{"compound": "Hg2BeF6", "space_group": "C2/c, no. 15", "method": "HSE", "theoretical band gap [eV]": 3.64}
{"compound": "RbPd2P2", "space_group": "Cmmm", "method": "r²SCAN", "density [g/cm³]": 5.24, "cohesive energy [eV/atom]": 3.64, "states at Fermi level [per eV per atom]": 0.362}
{"compound": "CsRhPtPb2", "space_group": "Cccm, no. 66", "method": "GGA-PBE", "volume [Å³/atom]": 30.7}
{"compound": "PbTi3O8", "space_group": "P-421m, no. 113", "method": "G0W0@r²SCAN", "theoretical band gap by G0W0 [eV]": 2.69}
{"compound": "LaPd2Ge", "space_group": "Pnma", "method": "r²SCAN+rVV10", "volume [Å³/atom]": 19.6}
{"compound": "MoSe2, doped with 10^20 cm⁻³ Nb, grown at 1100 °C with anion share 0.9", "method": "VASP (PBEsol with hybrid band edges)", "log10 of the holes per cm³": 19.07, "log10 of the solubility per cm³": 20.58, "supersaturation [eV]": -0.450}
{"compound": "Cs3SrH5", "space_group": "P4/mmm, no. 123", "method": "r²SCAN", "volume [Å³/atom]": 28.1}
{"compound": "Zn2P2SeS5", "space_group": "P21/m", "method": "HSE06+D3", "theoretical band gap [eV]": 3.04}
{"compound": "Si with 1 As and 2 C added and 2 host atom(s) removed (configuration 227064)", "method": "Our DFT code (PBEsol)", "energy from the start [eV]": 0.61}
{"compound": "LiSi8BO18", "space_group": "P1, no. 1", "system": "neutral silicon vacancy defect, silicon chemical potential at its upper limit", "method": "r²SCAN", "formation energy [eV]": 12.20}
{"compound": "hexagonal palladium silicide", "method": "r²SCAN", "volume [Å³/atom]": 14.1, "lab value": "volume = 13.94 Å³/atom (diffraction)"}
{"compound": "CsPd3Pb5", "space_group": "P6/mmm, no. 191", "method": "r²SCAN", "magnetic moment [μB/atom]": 0.00}
{"compound": "Sc2Sb", "space_group": "P4/nmm, no. 129", "method": "a learned potential, on slabs that it relaxed and DFT didn't", "mean surface energy of the equilibrium shape, from slabs that a learned potential relaxed and DFT didn't [J/m²]": 1.24, "share of the equilibrium shape on its main form of face, from slabs that a learned potential relaxed and DFT didn't [%]": 38, "flatness of the equilibrium shape, from slabs that a learned potential relaxed and DFT didn't": 1.12, "elongation of the equilibrium shape, from slabs that a learned potential relaxed and DFT didn't": 1, "sphericity of the equilibrium shape, from slabs that a learned potential relaxed and DFT didn't": 0.93}
{"compound": "αII-vanadyl phosphate", "method": "HSE", "theoretical band gap [eV]": 3.65}
{"compound": "Tl2Cu2GeS4", "space_group": "Pccm, no. 49", "method": "HSE06+D3", "magnetic moment [μB/atom]": 0.00}
{"compound": "LuOCl", "space_group": "P4/nmm", "method": "r²SCAN", "hole self-trapping energy [eV]": 0.64, "depth of the self-trapped hole's level [eV]": 1.52}
{"compound": "Pb2ScSbO6", "space_group": "Fm-3m", "method": "r²SCAN+rVV10", "theoretical band gap [eV]": 3.22}
{"compound": "Ce3InN(100)", "space_group": "Pm-3m, no. 221", "method": "GGA-PBE", "surface energy [J/m2]": 1.01}
{"compound": "MgCl2 (magnesium chloride)", "space_group": "P42/nmc, no. 137", "system": "(001) face", "method": "r²SCAN+rVV10", "ionization potential [eV]": 8.35}
{"compound": "LiSiBO4", "space_group": "I-4, no. 82", "method": "r²SCAN", "electronic permittivity by r2SCAN": 2.61}
{"compound": "RbHoO2", "space_group": "R-3m, no. 166", "method": "HSE", "remark": "4f levels left out", "theoretical band gap [eV]": 5.10}
{"compound": "HfO2: monoclinic HfO2 with 2 Ta added, and 2 Hf and 1 O removed, in charge state +2, structure b60bf2", "method": "Our DFT code (PBEsol)", "energy from the start [eV]": -0.53}
{"compound": "GaAs: GaAs with 3 As added, in charge state −1, structure efc6e0", "method": "r²SCAN", "energy from the start [eV]": 0.12}
{"compound": "PbZrW2S6", "space_group": "P63/m", "system": "(0001) surface", "method": "r²SCAN", "surface energy [J/m2]": 0.29}
{"compound": "dilute solid solution of antimony in silver held at 410 °C and −1.5 GPa", "method": "GGA-PBEsol", "remark": "positive pressure is hydrostatic tension", "exchange barrier [eV]": 0.525, "solute's relaxation volume [Å³]": 6.74}
{"compound": "SrAl2GeO6", "space_group": "C2/c, no. 15", "method": "r²SCAN", "density [g/cm³]": 4.48, "energy above competing phases [meV/atom]": 66, "cohesive energy [eV/atom]": 5.84}
{"compound": "K3Cu3Nb2Se8", "space_group": "C2/c, no. 15", "method": "r²SCAN+rVV10", "formation energy [eV/atom]": -0.96}
{"compound": "Li2CaMgF6", "space_group": "Iba2, no. 45", "method": "r²SCAN", "volume [Å³/atom]": 11.4}
{"compound": "AsTe3", "space_group": "C2, no. 5", "method": "r²SCAN+rVV10", "density [g/cm³]": 6.39, "energy above competing phases [meV/atom]": 43, "cohesive energy [eV/atom]": 2.58}
{"compound": "CaLa2TiO6(01-12)", "space_group": "R-3, no. 148", "method": "r²SCAN", "surface energy [J/m2]": 1.14}
{"compound": "La2NiSb(101)", "space_group": "Pnma, no. 62", "method": "r²SCAN", "work function [eV]": 3.47}
{"compound": "LiYCu2P2", "space_group": "P-3m1, no. 164", "method": "r²SCAN", "density [g/cm³]": 5.27, "energy above competing phases [meV/atom]": -29, "cohesive energy [eV/atom]": 4.28, "states at Fermi level [per eV per atom]": 0.05}